formula & space group & case & functional & result & experiment \\
\hline
Ti₃Pt₂Ni & P2₁/m & - & GGA-PBEsol & density of states within about 0.4 eV of the Fermi level 0.945 states/eV per atom; shear modulus (Hill average) 54.53 GPa; Young's modulus (Hill average) 148.2 GPa; Poisson's ratio (Hill average) 0.359; longitudinal speed of sound in a polycrystal 4.705 km/s; transverse speed of sound in a polycrystal 2.208 km/s & - \\
C₂₂F₁₄ & C2/m & - & r²SCAN+D3(BJ) & lattice constant a 8.876 Å; lattice constant b 7.641 Å; lattice constant c 13.04 Å; density 2.023 g/cm³; mean distance to the nearest neighbour 1.324 Å; β of the conventional cell 100.2 ° & a = 8.956, b = 7.671, c = 13.26 Å (X-ray diffraction, on the paper's own axes) \\
GaSeS & P1 & - & r²SCAN & lowest optical phonon at the zone centre (negative if imaginary) 62.33 cm⁻¹ & - \\
Ba3Sn5 & Cmcm & - & r²SCAN & calculated band gap 0.0 eV & - \\
Pd₈TeSe & C2 & (001)-plane biaxial strain: +2%, cell clamped out of plane & HSE03 & density of states within about 0.2 eV of the Fermi level 0.505 states/eV per atom & - \\
PS & P-3m1 & - & HSE06+D3(BJ) & calculated band gap 0.7 eV & - \\
AlB₄N₅ & I-4 & uniaxial strain ε = +1.5% along [001] & HSE & calculated band gap 5.2 eV & - \\
V₃Ni₂Ge₃ & Cmcm & - & GGA-PBE & energy of formation -0.2 eV per atom & - \\